Computed values

NaAgCl6 (sodium silver chloride) in No. 2, neutral Na interstitial, 32-atom cell by DD-RSH-CAM (remark: doubtful) -> calculated widest band gap in the vicinity of the Fermi level 1.238 eV
monoclinic HfO2, Mg substitutional on Hf, 1 in 8 by DD-r2SCANH -> calculated widest band gap in the vicinity of the Fermi level 3.802 eV, calculated HOMO-LUMO energy gap ΔE_HL 2.385 eV, total spin moment m_s of the cell 2 μ_B, maximum local spin moment 0.762 μ_B [experiment: undoped HfO2 (monoclinic, P21/c): band gap = 5.8 eV]
In3Ga4P4As3 in R3m by GAM -> calculated widest band gap in the vicinity of the Fermi level 0.399 eV, calculated HOMO-LUMO energy gap ΔE_HL 0.399 eV
AgSe2NbO7 in No. 63 by optB88-vdW -> calculated widest band gap in the vicinity of the Fermi level 1.539 eV, calculated HOMO-LUMO energy gap ΔE_HL 1.539 eV [experiment: band gap = 3.12 eV (powder, 295 K, diffuse reflectance)]
Al4PAs2Sb in No. 38, neutral Al-on-As antisite defect, 32-atom cell by HISS+SOC -> calculated widest band gap in the vicinity of the Fermi level 0.378 eV, calculated HOMO-LUMO energy gap ΔE_HL 0.378 eV
Ag2HgGeTe4 in No. 82, Co substitutional on Ag (site 1 of 2), 1 in 8 by HSE (remark: doubtful: the moment doesn't fit the electron count, so bands are partly filled on this k-mesh) -> calculated widest band gap in the vicinity of the Fermi level 0.422 eV, calculated HOMO-LUMO energy gap ΔE_HL 0.000 eV, total spin moment m_s of the cell 2.75 μ_B, maximum local spin moment 2.406 μ_B
Cs2P2MnSe6 in No. 14 by CAM-B3LYP -> calculated widest band gap in the vicinity of the Fermi level 5.491 eV, calculated HOMO-LUMO energy gap ΔE_HL 5.491 eV, maximum local spin moment 4.503 μ_B [experiment: band gap = 2.19 eV (powder, 295 K, diffuse reflectance)]
In7GaSe7S in No. 6, neutral In vacancy defect (site 5 of 7), 32-atom cell by SCAN+rVV10 -> calculated widest band gap in the vicinity of the Fermi level 0.672 eV, calculated HOMO-LUMO energy gap ΔE_HL 0.000 eV
Co2MoSi3 (cobalt molybdenum silicide) in No. 160, Ge substitutional on Si (site 1 of 3), 1 in 12 by GW (G₀W₀@r2SCAN) -> calculated widest band gap in the vicinity of the Fermi level 0.509 eV, calculated HOMO-LUMO energy gap ΔE_HL 0.509 eV
MgPb2S2Se in No. 156 by HSE -> calculated widest band gap in the vicinity of the Fermi level 0.978 eV, calculated HOMO-LUMO energy gap ΔE_HL 0.978 eV
Mg8PSe7 in No. 74, middle pair by revPBE0 (remark: doubtful) -> calculated widest band gap in the vicinity of the Fermi level 2.266 eV
Cu2CdGeTe4 in No. 121, Na substitutional on Cd, 1 in 4 by r²SCAN -> calculated widest band gap in the vicinity of the Fermi level 0.276 eV, calculated HOMO-LUMO energy gap ΔE_HL 0.000 eV
CdS in R3m, neutral S vacancy (site 3 of 4), 32-atom cell by HSE -> calculated widest band gap in the vicinity of the Fermi level 2.037 eV, calculated HOMO-LUMO energy gap ΔE_HL 2.037 eV [experiment: undoped CdS (phase not stated): band gap = 2.5 eV (macroscopic crystal)]
KCuH2 (potassium copper hydride) in No. 12 by HSE -> calculated widest band gap in the vicinity of the Fermi level 2.227 eV, calculated HOMO-LUMO energy gap ΔE_HL 2.227 eV
K2AuSb (potassium gold antimonide) in No. 63 by HSE -> calculated widest band gap in the vicinity of the Fermi level 1.454 eV, calculated HOMO-LUMO energy gap ΔE_HL 1.454 eV
rhombohedral BiAlO3 in R3c, P substituting for Al, 7.14% P by HSE -> calculated widest band gap in the vicinity of the Fermi level 3.916 eV, calculated HOMO-LUMO energy gap ΔE_HL 0.000 eV